| crystal | space group | system | method | remark | computed band gap [eV] | measured |
|---|---|---|---|---|---|---|
| Cd2Zn4S2TeSe3 | C2 | - | GLLB-SC | - | 1.8 | - |
| Ba3HfSnPbO9 | P3m1 | - | DFT (LDA) | - | 1.4 | - |
| Cu3PSe4 | P-43m | - | TM | - | 0.0 | Cu3PSe4 (Pmn21): band gap = 1.35 eV (optical band gap) |
| ordered In0.2Ga0.8Sb | I-4 | - | DFT-HSE06 | - | 0.6 | - |
| ordered LiBeP0.5As0.5 | P4mm | - | DFT-HSE06 | - | 1.7 | - |
| Cs2LiGaF6 | Fm-3m | - | DFT-r2SCAN | - | 7.1 | - |
| BiSO | I4/mmm | - | WC | - | 0.3 | - |
| CaAgZnSi2 | I-4m2 | +3% biaxial strain parallel to (001) | DFT-HSE06 | - | 0.0 | - |
| TiSn | P6/mmm | - | WC | - | 0.0 | - |
| GaBAs2 | P-4m2 | at 12 gigapascals | PBE0-1/3 | - | 2.1 | - |
| HfZrTiSe4S2 | Cm | - | HSEsol+SOC | - | 0.6 | - |
| B2PAs | P-4m2 | at 12 gigapascals | GFN1-xTB (tight binding) | - | 1.5 | - |
| Hf2ZrSeTe5 | P3m1 | at 6 GPa | HSE06+D3(BJ) | - | 0.0 | - |
| chalcopyrite AgInTe2 | - | biaxially strained by -2.4% in the (100) plane, cell otherwise fixed | DFT-PBEsol | - | 0.2 | unstrained AgInTe2 (chalcopyrite, I-42d): band gap = 0.95 eV (thermal gap at 0 K) |
| Ga2S3 | C2/m | - | HSE06+D3(BJ) | - | 2.4 | Ga2S3 (monoclinic, Cc): band gap = 3.05 eV (single crystal, 300 K, thermoreflectance) |
| MnNi2O6 | P-31m | - | DFT-HSE06 | - | 2.3 | - |
| Mg2Al2S2Se3 | P-3m1 | - | HSE06+D3 | - | 2.4 | - |
| Al6Si5 | R-3c | using the Al6Ge5 cell parameters | r²SCAN+rVV10 | - | 0.7 | - |
| ZnCdSSe | Pmc21 | - | RS-DDH | - | 2.4 | Cd0.5Zn0.5S0.5Se0.5 (wurtzite, P63mc): band gap = 2.45 eV (film, 300 K, optical transmission) |
| ScAl2N3 | I-4m2 | - | DFT-HSE06 | - | 3.6 | - |
| BeCdSe2 | P-4m2 | -0.5% biaxial strain parallel to (001) | B3PW91 | - | 2.8 | - |
| Mo2NiRh | Pmm2 | using the Mo2IrRh cell parameters | DFT-r2SCAN | - | 0.0 | - |
| ordered CsCaSb0.25P0.25As0.5 | I4mm | - | SOGGA11-X | - | 3.5 | - |
| CoAgSn2 | P-3m1 | - | TM | doubtful: the cell isn't fully relaxed | 0.0 | - |